## Zr3SeS5 (space group R3), +1% biaxial strain in the (0001) plane
HSE06+D3 results
remark: without LO-TO splitting
highest zone-center phonon frequency: 326 cm-1

## In₃Ga₂As₄Sb (space group R3m)
optPBE-vdW results
shear modulus (Hill average): 25.36 GPa
Young's modulus (Hill average): 64.30 GPa
elastic constant C11: 83.30 GPa
elastic constant C12: 27.82 GPa
elastic constant C13: 24.82 GPa
elastic constant C33: 94.38 GPa

## orthorhombic antimony(III) selenide (space group Pnma), -2% uniaxial strain along [001]
MACE-MPA-0+D3(BJ) (machine-learned potential) results
volume: 27.2 Å³/atom
experiment: unstrained Sb2Se3 (Pnma): volume 27.09 Å³/atom (diffraction)

## Sr2N2Cl (space group C2/c), -1% biaxial strain in the (001) plane
HISS results
volume: 19.5 Å³/atom

## Al4AsSbBi2 (space group P2/m), at 2 GPa
DFT-PBEsol results
lattice constant a: 6.737 Å
lattice constant b: 3.858 Å
lattice constant c: 7.218 Å
density: 6.715 g/cm³
mean distance to the nearest neighbour: 2.731 Å
shortest distance from Al to its first shell of neighbours: 2.638 Å

## Tl3ClBr2 (space group P-3m1)
DFT (LDA) results
remark: without LO-TO splitting
highest zone-center phonon frequency: 148 cm-1

## Sn₅GeSi₃C (space group Cm)
rVV10 results
density of states within about 0.2 eV of the Fermi level: 0.065 states/eV per atom

## AgInTe2O8 (space group C2/m), +1.5% biaxial strain in the (001) plane
hybrid DFT (HSE06) results
lowest optical phonon at the zone centre (negative if imaginary): 34.14 cm⁻¹

## CaIn₂TiO₆ (space group R3)
hybrid DFT (HSE06) results
calculated band gap: 4.32 eV

## In₃Ga₂As₂Sb₃ (space group R3m)
GAM results
formation energy: -0.12 eV/atom

## MgLu3N (space group Pm-3m)
DFT (r2SCAN) results
formation energy: -0.83 eV/atom

## WRuPtNi (space group Pmmm)
hybrid DFT (HSE06) results
volume: 13.5 Å³/atom

## Ti2CN4 (space group P-3m1)
DFT (LDA) results
elastic Debye temperature: 397.0 K

## Cd₂Si₂PSbAs₂ (space group C2), +2% uniaxial strain along [010]
DFT-PBEsol results
remark: without LO-TO splitting
highest zone-center phonon frequency: 445 cm-1

## CrMo₃Ru₂ (space group R3̄m), -1.2% biaxial strain in the (11-20) plane
DFT-PBEsol results
volume: 14.2 Å³/atom

## Mg₂Cd₅Se₂Te₅ (space group R3m)
SevenNet-0 (machine-learned potential) results
bulk modulus: 36 GPa

## ScAgCuIn (space group F4̄3m), +1% biaxial strain in the (001) plane
PET-OMat-S (machine-learned potential) results
remark: without LO-TO splitting
highest zone-center phonon frequency: 201 cm-1

## HfZrNi4B4 (space group Cmmm)
DFT (LDA) results
density of states within about 0.2 eV of the Fermi level: 0.549 states/eV per atom

## SnC₂N₄ (space group Pn3̄m)
GLLB-SC results
mean electron effective mass: 1.19 m_e

## AuInGeO4 (space group I-4)
DFT-PBEsol results
density: 7.035 g/cm³
mean distance to the nearest neighbour: 1.895 Å
lattice constant a: 5.753 Å
mean distance from the Au site to its 4 nearest neighbours: 2.323 Å

## Rb₂SCl₆ (space group Fm3̄m), +1% uniaxial strain along [111], other dimensions held
DFT-PBEsol results
remark: without LO-TO splitting
highest zone-center phonon frequency: 351 cm-1

## TiNbRh₄Al₂ (space group Pmm2)
LAK results
remark: doubtful: it includes the strain energy of another functional's geometry
formation energy: -0.63 eV/atom

## Ca6Te2S3Se (space group C2)
hybrid DFT (HSE06) results
calculated smallest direct gap: 3.197 eV

## VNi (space group P2₁/m), +1.6% uniaxial strain along [010], other dimensions held
DFT-PBEsol results
density of states within about 0.2 eV of the Fermi level: 1.240 states/eV per atom
mean Fermi velocity: 2.464 10⁵ m/s
energy relative to the unstrained cell: 3.648 meV/atom
uniaxial stress, positive in tension: 6.033 GPa